1. PdPtGeSi (Pmn2₁), neutral platinum on the germanium site (PtGe), 32-site supercell, all Δμ = 0 relative to the elemental phases: PBEsol formation energy 0.52 eV
2. WSeS (P6̄m2), chlorine at the selenium position (ClSe) (site 1 of 2), dopant: Cl, 25%: LDA (remark: doubtful) net spin moment of the cell 0.000 μB, largest spin moment on one atom 0.000 μB
3. Au₂O₃ (Fdd2), chlorine at the oxygen position (ClO) (2-fold site), on 1 of 18 sublattice sites: PBEsol lattice constant a 10.49 Å, lattice constant b 12.88 Å, lattice constant c 4.022 Å, mean distance from the doped site to its 2 nearest neighbours 2.300 Å, change in volume per atom 3.232 %
4. Ti₂CN (R3̄m), molybdenum at the titanium position (MoTi), dopant: Mo, 25%: PBEsol lattice constant a 3.005 Å, lattice constant c 14.89 Å, mean distance from the doped site to its 6 nearest neighbours 2.161 Å, change in volume per atom 1.043 %
5. GaBNSb (P3m1), neutral nitrogen self-interstitial (Nᵢ), 36-site supercell, all Δμ = 0 relative to the elemental phases: PET-OMat-S (machine-learned potential) formation energy 0.46 eV
6. ordered Sn₀.₇₅Si₀.₂₅ (112̄0) (R3m), H-terminated 9.0 Å slab: PBE distance between the film's outermost nuclei other than H 6.919 Å, shortest distance between two atoms other than H 2.614 Å
7. CsCl-type RbCl: vdW-DF-cx volume 28.9 Å³ per atom; vs measured: RbCl (Fm-3m): volume = 35.63 Å³/atom (diffraction)
8. WGeSi (Cm), aluminum at the germanium position (AlGe) (site 2 of 5), on 1 of 15 sublattice sites: r2SCAN density of states within about 0.4 eV of the Fermi level 0.166 states/eV per atom
9. Na₄OBr₂ (001) (I4/mmm), 7.3-Å-thick slab: HSE06@PBE calculated smallest direct gap 3.772 eV
10. CoNiGeSi (P21), (100) surface, 9.0 Å film: PW91 density of states within about 0.2 eV of the Fermi level 0.532 states/eV per atom
11. MgCd₂Se₃ (100) (I4̄m2), 10.7-Å-thick slab: r2SCAN ionization energy 6.11 eV
12. ScY₂Sb₃ (Immm): LDA (remark: doubtful: it includes the strain energy of another functional's geometry) energy of mixing from YSb and ScSb in the Fm-3m structure 17.98 meV/atom